PBE0 predicts that gold replacing tin in Al₄SnO₇ in No. 31 (1-in-4 replacement) has a calculated largest E_g near the Fermi energy of 3.021 eV, a calculated gap between the highest occupied and lowest unoccupied levels of 2.077 eV, a net spin magnetic moment per cell of 1 μ_B and a largest local magnetic moment (spin contribution) of 0.483 μ_B.
evGW0@r2SCAN gives the neutral chlorine vacancy in Li₃ClI₂ in No. 44 (cell size N_atoms = 30) a calculated largest E_g near the Fermi energy of 2.901 eV and a calculated gap between the highest occupied and lowest unoccupied levels of 2.687 eV.
HSEsol gives SnMgK₂Te₄ in No. 121 a calculated largest E_g near the Fermi energy of 1.690 eV and a calculated gap between the highest occupied and lowest unoccupied levels of 1.690 eV.
B1WC predicts that a neutral germanium antisite on the silicon site (site 4 of 6) in ordered Sn₀.₁₂₅Ge₀.₁₂₅Si₀.₇₅ in No. 156 (cell size N_atoms = 32) has a calculated largest E_g near the Fermi energy of 0.517 eV and a calculated gap between the highest occupied and lowest unoccupied levels of 0.517 eV.
r2SCAN+D4 gives the neutral strontium vacancy (site 2 of 2) in Cu₂Sr₅O₈ in No. 139 (cell size N_atoms = 45) a calculated largest E_g near the Fermi energy of 0.680 eV and a calculated gap between the highest occupied and lowest unoccupied levels of 0.000 eV.
B1WC predicts that the neutral barium vacancy (next to 6 S) in Ba₃OS₂ in No. 164 (cell size N_atoms = 24) has a calculated largest E_g near the Fermi energy of 2.604 eV, a calculated gap between the highest occupied and lowest unoccupied levels of 0.000 eV, a net spin magnetic moment per cell of 2 μ_B and a largest local magnetic moment (spin contribution) of 0.187 μ_B.
When In0.4Ga0.6N (alloy, P63mc) is measured, the band gap is 2.05 eV (film, optical transmission). r2SCAN gives the neutral nitrogen self-interstitial in ordered In₀.₄Ga₀.₆N in No. 8 (cell size N_atoms = 30) a calculated largest E_g near the Fermi energy of 0.383 eV and a calculated gap between the highest occupied and lowest unoccupied levels of 0.000 eV.
r2SCAN predicts that La substituting for Ca in CaMnF6 in P312 (1 in 6) has a calculated largest E_g near the Fermi energy of 3.066 eV and a calculated gap between the highest occupied and lowest unoccupied levels of 0.000 eV.
r2SCANh gives SnTlAgF₆ in No. 149 a calculated largest E_g near the Fermi energy of 4.129 eV and a calculated gap between the highest occupied and lowest unoccupied levels of 4.129 eV.
HSE06 predicts that the neutral sulfur vacancy (site 2 of 2) in Sn₃PS₄F₃ in No. 146 (cell size N_atoms = 33) has a calculated largest E_g near the Fermi energy of 2.904 eV and a calculated gap between the highest occupied and lowest unoccupied levels of 2.904 eV.
SCAN gives silicon replacing arsenic in ordered Al₀.₂₅In₀.₇₅As in No. 215 (1-in-16 replacement) a calculated largest E_g near the Fermi energy of 0.515 eV and a calculated gap between the highest occupied and lowest unoccupied levels of 0.000 eV.
M06-2X predicts that Tl substituting for Cd in Mg3CdS4 in P-43m (1 in 8) (remark: doubtful) has a calculated largest E_g near the Fermi energy of 3.136 eV.
DD-RSH-CAM gives iron replacing tungsten in scheelite-type WBaO₄ (1-in-4 replacement) a calculated largest E_g near the Fermi energy of 5.458 eV, a calculated gap between the highest occupied and lowest unoccupied levels of 5.458 eV, a net spin magnetic moment per cell of 2 μ_B and a largest local magnetic moment (spin contribution) of 3.159 μ_B.
HSE06 predicts that the neutral oxygen self-interstitial in CuSrO₆I in No. 149 (cell size N_atoms = 27) (remark: doubtful: two programs disagree under PBEsol) has a calculated largest E_g near the Fermi energy of 2.136 eV, a calculated gap between the highest occupied and lowest unoccupied levels of 2.136 eV, a net spin magnetic moment per cell of 6 μ_B and a largest local magnetic moment (spin contribution) of 1.101 μ_B.
MS1 predicts that the neutral cesium vacancy in KCsSiH₆ in No. 216 (cell size N_atoms = 72) has a calculated largest E_g near the Fermi energy of 2.953 eV and a calculated gap between the highest occupied and lowest unoccupied levels of 0.000 eV.
HSE06 gives Al₂BP₂As in No. 156 a calculated largest E_g near the Fermi energy of 1.360 eV and a calculated gap between the highest occupied and lowest unoccupied levels of 1.360 eV.
LC-ωPBE predicts that the neutral cadmium self-interstitial in ordered Rb₀.₅K₀.₅CdAs in No. 99 (cell size N_atoms = 24) has a calculated largest E_g near the Fermi energy of 3.830 eV and a calculated gap between the highest occupied and lowest unoccupied levels of 3.830 eV.
HSE06 predicts that Al substituting for Ga (site 1 of 2) in BaGa2O4 in Cc (1 in 8) has a calculated largest E_g near the Fermi energy of 4.733 eV and a calculated gap between the highest occupied and lowest unoccupied levels of 4.733 eV.
Measurements on undoped Pb3O4 (red lead, P42/mbc) find a band gap of 2.14 eV. WC predicts that tin replacing lead (site 1 of 2) in Pb₃O₄ in No. 55 (1-in-12 replacement) has a calculated largest E_g near the Fermi energy of 0.971 eV and a calculated gap between the highest occupied and lowest unoccupied levels of 0.971 eV.
Experiment gives undoped WCaSr2O6 (double perovskite, P21/c) a band gap of 3.51 eV (powder, optical gap quoted from earlier work). HISS+SOC gives barium replacing strontium in WCaSr₂O₆ in No. 14 (1-in-8 replacement) a calculated largest E_g near the Fermi energy of 5.434 eV and a calculated gap between the highest occupied and lowest unoccupied levels of 5.434 eV.
In the lab, undoped Cu2ZnGeS4 (I-4) shows a band gap of 2.25 eV (single crystal, spectroscopic ellipsometry at room temperature). HSE06 predicts that Te substituting for Ge in kesterite Cu2ZnGeS4 in I-4 (1 in 5) has a calculated largest E_g near the Fermi energy of 1.797 eV and a calculated gap between the highest occupied and lowest unoccupied levels of 1.797 eV.
PBEsol gives YNa₂CsBr₆ in No. 146 a calculated largest E_g near the Fermi energy of 4.292 eV and a calculated gap between the highest occupied and lowest unoccupied levels of 4.292 eV.
Measurements on undoped Nb2O5 (phase not stated) find a band gap of 3.4 eV (approximate). mBEEF predicts that yttrium replacing niobium in B-Nb₂O₅ in No. 15 (12.5% Y-doped) has a calculated largest E_g near the Fermi energy of 1.790 eV.
HSE06 gives phosphorus replacing selenium (next to 3 Mo) in ordered W₀.₂₅Mo₀.₇₅SSe in No. 25 (1-in-8 replacement) a calculated largest E_g near the Fermi energy of 0.749 eV and a calculated gap between the highest occupied and lowest unoccupied levels of 0.000 eV.
evGW0@r2SCAN predicts that arsenic replacing nitrogen in Cd₂RuC₆N₆ in No. 162 (16.7% As-doped) has a calculated largest E_g near the Fermi energy of 4.556 eV and a calculated gap between the highest occupied and lowest unoccupied levels of 4.556 eV.
GW (G₀W₀@r2SCAN) gives Au₃Na₂KP₂ in No. 166 a calculated largest E_g near the Fermi energy of 0.484 eV and a calculated gap between the highest occupied and lowest unoccupied levels of 0.484 eV.
r2SCAN predicts that Ti₂HfO₆ in No. 1 has a calculated largest E_g near the Fermi energy of 2.767 eV and a calculated gap between the highest occupied and lowest unoccupied levels of 2.767 eV.
WC predicts that a neutral titanium antisite on the silicon site in TiSiC₂ in No. 115 (cell size N_atoms = 32) has a calculated largest E_g near the Fermi energy of 0.472 eV and a calculated gap between the highest occupied and lowest unoccupied levels of 0.472 eV.
When undoped CuSiO3 (dehydrated dioptase, R-3) is measured, the band gap is 3.52 eV (powder, 300 K, UV-VIS reflectance). r2SCAN+rVV10 predicts that magnesium replacing silicon in CuSiO₃ in No. 51 (12.5% Mg-doped) (remark: not the ground state) has a calculated largest E_g near the Fermi energy of 0.381 eV and a calculated gap between the highest occupied and lowest unoccupied levels of 0.268 eV.
HSE06 gives PtAg₂F₆ in No. 148 a calculated largest E_g near the Fermi energy of 4.031 eV and a calculated gap between the highest occupied and lowest unoccupied levels of 4.031 eV.
PBEsol gives tellurium replacing arsenic (next to 4 Ga) in ordered Ga₀.₈Al₀.₂P₀.₆As₀.₄ in No. 8 (1-in-6 replacement) a calculated largest E_g near the Fermi energy of 1.337 eV and a calculated gap between the highest occupied and lowest unoccupied levels of 0.000 eV.
r2SCAN0 predicts that cadmium replacing zinc in Ga₂ZnO₄ spinel (1-in-8 replacement) has a calculated largest E_g near the Fermi energy of 5.560 eV and a calculated gap between the highest occupied and lowest unoccupied levels of 5.560 eV.